Q: What does r²SCAN give for PbAgOF [P4/nmm]?
A: The calculated smallest direct gap is 1.267 eV.

Q: What does rev-vdW-DF2 give for trigonal GeBi4Te7 [#164]?
A: The calculated smallest direct gap is 0.393 eV.
Experiment gives it a band gap of 0.17 eV (layered, alternating Bi2Te3 quintuple and GeBi2Te4 septuple layers, PbBi4Te7 type, single crystal, 23 K, ARPES).

Task: estimate the HSEsol result for trigonal LaSc2N3 [#164] (remark: doubtful: the step to a band edge, which was taken from another method's bands, may not hold here).
Answer: calculated smallest direct gap 0.952 eV

Task: estimate the LDA result for tetragonal ordered Hf0.25Zr0.75O2 [#111].
Answer: calculated smallest direct gap 4.097 eV